Formula	Space group	Case	measured	Theory	Remark	E_vac − E_VBM [eV]
Pb3GeSe4	-	2D form	-	HSE06@PBE	doubtful	4.62
monoclinic Hg2P3Cl(0 0 1) slab	#15	11.2 Å slab	-	DFT (PBE)	-	5.09
As2Te3	-	2D form	-	DFT-LDA	-	4.98
trigonal LaLuO3(11-20) slab	#156	7.5 Å slab	-	DFT (PBE)	-	4.17
CdI2-type SnSe2	-	2D form, 4-layer stack	-	PBEsol+D3(BJ)	-	5.99
trigonal ordered Cd0.5Mg0.5S(11-20) slab	#156	6.1 Å slab	-	DFT (PBEsol)	-	6.22
zinc-blende AlAs	F-43m	(110) surface, 8.1 Å film	AlAs (F-43m): ionisation energy = 6 eV	vdW-DF-C09	-	5.33
CuPt-ordered Ga0.5Al0.5As(11-20) slab	-	8.0 Å slab	-	HSE06@PBE	-	5.52
ZnSnO3	C2/m	(001) surface, 7.5 Å film	-	DFT (PBE)	-	7.54
Ba2Li2CS	P-6m2	(11-20) surface, 8.3 Å film	-	MS2	-	2.29
cubic SnS2(0 0 1) slab	#227	5.2 Å slab	SnS2 (2H polytype, hexagonal layered, P-3m1): ionisation energy = 6.44 eV (single crystal, (001) face, 300 K, XPS valence band and secondary electron cut-off)	HSE06 hybrid DFT	-	6.57
MoSe2	-	2D form	-	BLYP	-	5.15
Sn2Ge2P2IBr	-	2D form	-	DFT (PBE)	doubtful	5.22
vacancy-ordered double perovskite Rb2TiCl6(1 1 1) slab	-	17.1 Å slab	-	DFT (PBEsol)	-	6.63
stishovite (SiO2)	#136	(1 0 0)-oriented surface, 10.6 Å slab	SiO2 (amorphous): ionisation energy = 9.4 eV	r2SCAN meta-GGA	-	9.01
rhombohedral ordered InP0.8Sb0.2(11-20) slab	#160	8.5 Å slab	-	vdW-DF-cx	-	4.92
trigonal ordered Cd0.5Hg0.5Te(11-20) slab	#156	6.9 Å slab	-	rSCAN	-	5.57
trigonal Li2SnN2(10-11) slab	#164	5.0 Å slab	-	HSE06@PBE	-	3.94
ferroelectric LiTaO3(11-20) slab	-	10.3 Å slab	-	DFT (PBE)	-	6.79
ScN	-	(001)-oriented film, ca. 9 Å thick, outermost scandium exchanged for yttrium	-	DFT (PBE)	-	2.22
ZrSe2	-	2D form	-	DFT (PBEsol)	-	5.53
cubic diamond (C)	-	(1 1 1)-oriented surface, 8.2-Å-thick slab passivated with hydrogen	-	DFT (PBEsol)	-	3.70
orthorhombic ordered Sn0.5Si0.5O2(0 1 0) slab	#65	6.5 Å slab	-	RPBE	-	7.37
Na5Cl3Br2	C2/m	(100) surface, 18.2 Å film	-	HSE06@PBE	-	7.35
SrAl2Si2	-	(11-20) film, about 8 Å thick (on the ordered crystal's own axes), with Ca for the outermost Sr	-	DFT (PBEsol)	-	4.03
rhombohedral Hg2PBr(11-20) slab	#160	8.7 Å slab	-	PBE+D3	-	5.41
tetragonal ordered In0.5Al0.5P(1 0 0) slab	#115	18.0 Å slab	-	HSE06@PBE	-	5.73
orthorhombic Sr3P4(0 1 0) slab	#43	8.6 Å slab	-	HSE06@PBE	-	3.52
rhombohedral AuGaTe2(11-20) slab	#160	9.1 Å slab	-	DFT (PBEsol)	-	5.12
AlCl3	-	neutral Al-on-Cl antisite in a sheet, 32-atom cell	-	r2SCAN meta-GGA	doubtful	5.19
Janus PtSSe	#156	2D form, 2-layer stack	-	PBE+D3(BJ)	doubtful	5.68
trigonal TiSiC2(11-20) slab	#156	4.9 Å slab	-	DFT-LDA	-	4.52